According to PET-MAD-S 1.6 (machine-learned potential), CuSnPTe (space group R3m) has a C44 of 18.94 GPa, a VRH Poisson's ratio of 0.334, a vL (polycrystal) of 4.008 km s⁻¹, an isotropic aggregate VS of 2.001 km s⁻¹ and a Debye temperature from elastic wave velocities of 226.2 K.
At the PET-MAD-S 1.6 (machine-learned potential) level, ordered Si₂.₅Ge₀.₅C₂ (space group I4̄) shows a C44 of 183.9 GPa, a VRH Poisson's ratio of 0.181, a theoretical Vickers hardness (Hv, empirical model) of 21.75 GPa, a vL (polycrystal) of 10.12 km s⁻¹, an isotropic aggregate VS of 6.311 km s⁻¹ and a Debye temperature from elastic wave velocities of 904.6 K.
According to EAM (force field), Pt8 Ta1 (space group I4/mmm) has a C44 of 67.44 GPa, a VRH Poisson's ratio of 0.413, a vL (polycrystal) of 3.838 km s⁻¹, an isotropic aggregate VS of 1.479 km s⁻¹ and a Debye temperature from elastic wave velocities of 200.9 K.
At the PET-OMat-S (machine-learned potential) level, Mg1 Mo1 Ti2 (space group P4/mmm) shows a C44 of 35.73 GPa, a VRH Poisson's ratio of 0.314, a vL (polycrystal) of 5.177 km s⁻¹, an isotropic aggregate VS of 2.697 km s⁻¹ and a Debye temperature from elastic wave velocities of 343.1 K.
At the PET-OMat-S (machine-learned potential) level, Ag1 Cl6 Ir1 K2 (space group P3̄m1) shows a C44 of 0.85 GPa, a VRH Poisson's ratio of 0.380, a vL (polycrystal) of 2.115 km s⁻¹, an isotropic aggregate VS of 0.929 km s⁻¹ and a Debye temperature from elastic wave velocities of 101.1 K.
At the PET-OMat-S (machine-learned potential) level, In1 Pd2 Sr1 (space group P6₃/mmc) shows a C44 of 17.77 GPa, a VRH Poisson's ratio of 0.273, a vL (polycrystal) of 3.235 km s⁻¹, an isotropic aggregate VS of 1.808 km s⁻¹ and a Debye temperature from elastic wave velocities of 207.3 K.
According to PET-MAD-S 1.6 (machine-learned potential), Al3 Cu1 Ge2 Zr3 (space group P6̄2m) has a C44 of 85.16 GPa, a VRH Poisson's ratio of 0.302, a vL (polycrystal) of 5.755 km s⁻¹, an isotropic aggregate VS of 3.067 km s⁻¹ and a Debye temperature from elastic wave velocities of 396.0 K.
At the PET-OMAD-S (machine-learned potential) level, Ga1 In2 N3 (space group P3̄m1) shows a C44 of 96.34 GPa, a VRH Poisson's ratio of 0.286, a vL (polycrystal) of 6.073 km s⁻¹, an isotropic aggregate VS of 3.326 km s⁻¹ and a Debye temperature from elastic wave velocities of 488.6 K.
At the DFT-PBEsol level, Mo1 Si2 V2 (space group P4/mbm) shows a C44 of 137.5 GPa, a VRH Poisson's ratio of 0.266, a vL (polycrystal) of 7.633 km s⁻¹, an isotropic aggregate VS of 4.307 km s⁻¹ and a Debye temperature from elastic wave velocities of 603.1 K.
At the PET-MAD-S 1.6 (machine-learned potential) level, Mg4AuCu (space group I422) shows a C44 of 28.05 GPa and a VRH Poisson's ratio of 0.335.
According to DFT (LDA), Ag1 As2 Ga3 Se2 (space group P4̄m2) has a C44 of 33.58 GPa, a VRH Poisson's ratio of 0.324, a vL (polycrystal) of 4.404 km s⁻¹, an isotropic aggregate VS of 2.247 km s⁻¹ and a Debye temperature from elastic wave velocities of 263.4 K.
At the SevenNet-l3i5 (machine-learned potential) level, ordered Mg₀.₂Zn₀.₈Se (space group I4̄) shows a C44 of 26.65 GPa, a VRH Poisson's ratio of 0.346, a vL (polycrystal) of 4.109 km s⁻¹, an isotropic aggregate VS of 1.994 km s⁻¹ and a Debye temperature from elastic wave velocities of 230.3 K.
According to PET-OMAD-S (machine-learned potential), BAl3SbAs3 (space group P3m1) has a C44 of 31.59 GPa, a VRH Poisson's ratio of 0.304, a theoretical Vickers hardness (Hv, empirical model) of 4.707 GPa, a vL (polycrystal) of 5.159 km s⁻¹, an isotropic aggregate VS of 2.740 km s⁻¹ and a Debye temperature from elastic wave velocities of 325.8 K.
According to PET-MAD-S 1.6 (machine-learned potential), Sr2F2ClBr (space group P4mm) has a C44 of 27.86 GPa, a VRH Poisson's ratio of 0.274, a vL (polycrystal) of 4.204 km s⁻¹, an isotropic aggregate VS of 2.344 km s⁻¹ and a Debye temperature from elastic wave velocities of 281.4 K.
According to PET-MAD-S 1.6 (machine-learned potential), H6 Ir1 Na1 Sr1 (space group P3m1) has a C44 of 8.49 GPa, a VRH Poisson's ratio of 0.274, a vL (polycrystal) of 3.171 km s⁻¹, an isotropic aggregate VS of 1.768 km s⁻¹ and a Debye temperature from elastic wave velocities of 260.3 K.
At the PET-OMAD-S+D3(BJ) (machine-learned potential) level, ZnSb2S (space group R3m) shows a C44 of 11.42 GPa and a VRH Poisson's ratio of 0.301.
At the DFT-PBEsol level, Ir1 Li1 Sn1 Zr1 (space group F4̄3m) shows a C44 of 105.5 GPa, a VRH Poisson's ratio of 0.279, a vL (polycrystal) of 5.002 km s⁻¹, an isotropic aggregate VS of 2.771 km s⁻¹ and a Debye temperature from elastic wave velocities of 361.0 K.
At the DFT-PBEsol level, Bi1 Ni1 Pd1 (space group P6̄2m) shows a C44 of 15.01 GPa, a VRH Poisson's ratio of 0.420, a vL (polycrystal) of 3.076 km s⁻¹, an isotropic aggregate VS of 1.145 km s⁻¹ and a Debye temperature from elastic wave velocities of 149.9 K.
At the SevenNet-0 (machine-learned potential) level, CdTlP3O6 (space group R3) shows a C44 of 8.55 GPa, a VRH Poisson's ratio of 0.351, a vL (polycrystal) of 2.968 km s⁻¹, an isotropic aggregate VS of 1.423 km s⁻¹ and a Debye temperature from elastic wave velocities of 181.4 K.
In experiments on Ta0.5Nb0.5 (alloy, Im-3m), the Debye temperature is 260 K (calorimetric, low-temperature specific heat). According to BEEF-vdW, ordered Ta₀.₅Nb₀.₅ (space group Fd3̄m) has a C44 of 49.02 GPa, a VRH Poisson's ratio of 0.370, a vL (polycrystal) of 4.504 km s⁻¹, an isotropic aggregate VS of 2.046 km s⁻¹ and a Debye temperature from elastic wave velocities of 260.7 K.
According to PET-OMat-S (machine-learned potential), Be1 Cd3 S2 Se2 (space group R3m) has a C44 of 16.05 GPa, a VRH Poisson's ratio of 0.346, a vL (polycrystal) of 4.017 km s⁻¹, an isotropic aggregate VS of 1.951 km s⁻¹ and a Debye temperature from elastic wave velocities of 223.8 K.
According to Stillinger-Weber (force field), ordered Cd₀.₄Zn₀.₆S₀.₆Se₀.₄ (space group R3m) has a C44 of 31.73 GPa, a VRH Poisson's ratio of 0.301, a vL (polycrystal) of 4.931 km s⁻¹, an isotropic aggregate VS of 2.632 km s⁻¹ and a Debye temperature from elastic wave velocities of 308.8 K.
At the PET-MAD-S 1.6 (machine-learned potential) level, Mg1 Se3 Zn2 (space group P3m1) shows a C44 of 20.38 GPa, a VRH Poisson's ratio of 0.306, a vL (polycrystal) of 4.402 km s⁻¹, an isotropic aggregate VS of 2.325 km s⁻¹ and a Debye temperature from elastic wave velocities of 268.7 K.
According to MACE-MPA-0 (machine-learned potential), Hf3 Si5 (space group P6̄2m) has a C44 of 92.30 GPa, a VRH Poisson's ratio of 0.306, a vL (polycrystal) of 4.988 km s⁻¹, an isotropic aggregate VS of 2.637 km s⁻¹ and a Debye temperature from elastic wave velocities of 344.1 K.